CoRh (space group Pnma) by PET-OMat-S (machine-learned potential) (remark: without LO-TO splitting) → highest-frequency Γ mode without LO–TO splitting 242 1/cm
C20H20F6O4PS12 (space group P-1) by r2SCAN+D4 → average volume per atom 11.8 A^3/atom [expt.: volume = 12.20 Å³/atom (293 K, diffraction)]